Calculated properties

* orthorhombic Sn5STe4 (Imm2): r2SCAN volume 31.7 Å^3/atom
* tetragonal BaYFe2O5 (P4/mmm): PBEsol mass density 6.446 g/cc, average nearest-neighbour interatomic distance 2.082 Å, a 3.849 Å, unit-cell edge length c 7.265 Å, average distance from the Y site to its 8 nearest neighbors 2.390 Å; vs experiment: a = 3.923, c = 7.565 Å (diffraction)
* trigonal CdZn5S5Se (P3m1): HSE06 electron band mass 0.20 m_e
* hexagonal Sr3Sb2P (P-62m): HSE06 volume 34.3 Å^3/atom
* rhombohedral Pt4Ni3 (R3), spins ferromagnetic: TM electronic DOS in a window of about ±0.4 eV centered on the Fermi energy 1.302 states/eV per atom, spin polarisation of the electronic states near the Fermi level -46.47 %, largest atomic spin magnetic moment 0.849 μB
* argutite (GeO2), +1% uniaxial strain along [100]: PET-OMat-S (machine-learned potential) volume 9.8 Å^3/atom; vs experiment: unstrained GeO2 (P42/mnm): volume 9.22 Å³/atom (diffraction)
* orthorhombic CrTe2 (Pnnm), +1% biaxial strain in the (001) plane, other dimensions held: r2SCAN (remark: not the ground state) calculated E_g 0.00 eV
* MnCuZn6 (P4/mmm): PBEsol+SOC electronic DOS in a window of about ±0.2 eV centered on the Fermi energy 0.347 states/eV per atom, largest atomic spin magnetic moment 2.960 μB, maximum absolute local orbital moment 0.013 μB
* tetragonal SrCuAsF (P4/nmm): PET-MAD-S 1.6 (machine-learned potential) bulk modulus B_0 69 GPa
* Li2HgSiSe3Te (P1), P1 order with 67% unlike pairs: HSE06 calculated E_g 2.73 eV
* orthorhombic MnRhPtNi (Pmmm): PBEsol electronic DOS in a window of about ±0.2 eV centered on the Fermi energy 1.077 states/eV per atom, average band velocity magnitude at E_F 2.897 10⁵ m/s, spin polarisation of the electronic states near the Fermi level 39.97 %, largest atomic spin magnetic moment 2.994 μB
* UFe4C4 (I4/m): PBEsol (remark: without LO-TO splitting) highest-frequency Γ mode without LO–TO splitting 732 cm^-1
* Ca2MoO5 (C2), -2.25% biaxial strain in the (001) plane: HSE06 calculated direct gap E_g,dir 4.608 eV, elastic strain energy 6.469 meV per atom, half-trace of the in-plane stress tensor (compression negative) -2.821 GPa
* wurtzite ZnS (P63mc), +3.6% shear strain between [1-100] and [11-20]: PBEsol+D3(BJ) electron band mass 0.16 m_e; vs experiment: unstrained ZnS (P63mc): electron mass 0.28 m_e (experimental value quoted from Madelung's 1992 compilation)
* In2CoNiBi2 (R3m): MACE-MPA-0 (machine-learned potential) (remark: without LO-TO splitting) highest-frequency Γ mode without LO–TO splitting 155 cm^-1
* tetragonal AgPtAu6 (I4/mmm), +2.25% biaxial strain in the (110) plane: OFR2 (remark: doubtful) electronic DOS in a window of about ±0.2 eV centered on the Fermi energy 0.307 states/eV per atom
* FePt2Ni (P2/m): LDA lowest optical-branch frequency at the BZ center (negative for an imaginary mode) 72.72 cm^-1
* tetragonal CoPtMn2 (I-4m2): PET-OMat-S (machine-learned potential) (remark: without LO-TO splitting) highest-frequency Γ mode without LO–TO splitting 251 cm^-1
* tetragonal GdPt3Ge (P4mm): r2SCAN polycrystalline transverse sound velocity 1.947 km/s, elastic Debye temperature θ_D 244.2 K
* monoclinic HfAl2F8 (C2/m), -1% biaxial strain in the (010) plane: HSE06 calculated E_g 3.97 eV
* tetragonal WNi2 (I4/mmm): LDA volume 11.8 Å^3/atom
* rhombohedral TiSHCl (R3m), -0.8% biaxial strain in the (0001) plane: r²SCAN+D3(BJ) volume 14.4 Å^3/atom
* V3PtB4 (Pmmm), -3% biaxial strain in the (001) plane: r2SCAN volume 9.2 Å^3/atom
* RbKCu4Cl4I2 (Pm): PBEsol electron band mass 0.37 m_e